Calculated properties

SevenNet-0 (machine-learned potential) gives Zn2GeSiP4 (I-4) an atomic volume of 19.9 Å³/atom.
BEEF-vdW predicts that Sr3Mg2Ag2As4 (P-3m1) has an atomic volume of 26.1 Å³/atom.
r2SCAN meta-GGA predicts that BaAu2 (P6/mmm) has an atomic volume of 28.4 Å³/atom. When it is measured, the volume is 27.44 Å³/atom (diffraction).
r2SCAN+D3(BJ) gives PtPdSe3S (C2/m) (P-1-ordered, unlike-pair fraction 46%) an atomic volume of 19.6 Å³/atom.
HSE12 gives ZrCu2Sb (P63/mmc) an atomic volume of 17.1 Å³/atom.
r2SCAN+rVV10 gives hexagonal GeSb4Te7 (P-3m1) an atomic volume of 31.8 Å³/atom.
SCAN predicts that ScInS2 (P-3m1) has an atomic volume of 23.0 Å³/atom.
DFT (PBEsol) predicts that SrCoAl2 (P21/m) has an atomic volume of 20.1 Å³/atom.
DFT (PBEsol) gives Mn2Co3Ge (P-3m1) (pressure: 6 GPa) an atomic volume of 11.0 Å³/atom.
BEEF-vdW predicts that O (I4/mmm) has an atomic volume of 12.0 Å³/atom.
r2SCAN meta-GGA gives Ni2PtAl3 (P3m1) (ε_biax = -1% in the (10-10) plane) an atomic volume of 13.3 Å³/atom.
PET-OMAD-S (machine-learned potential) predicts that orthorhombic-I zirconium oxide (Pbca) (ε_biax = +1.6% in the (001) plane) has an atomic volume of 11.4 Å³/atom. Measurements on unstrained ZrO2 (P21/c) find a volume of 11.72 Å³/atom (diffraction).
DFT (PBEsol) gives InAl2 (P-3m1) (ε_biax = -3% in the (0001) plane) an atomic volume of 18.9 Å³/atom.
DFT-LDA gives NiTe2 (nickel ditelluride) (R-3m) an atomic volume of 23.9 Å³/atom. When NiTe2 (P-3m1) is measured, the volume is 22.94 Å³/atom (diffraction).
DFT (PBEsol) gives quadruple perovskite YCr4Cu3O12 an atomic volume of 9.3 Å³/atom.
r2SCAN meta-GGA gives Cr8Al (I4/mmm) an atomic volume of 11.5 Å³/atom.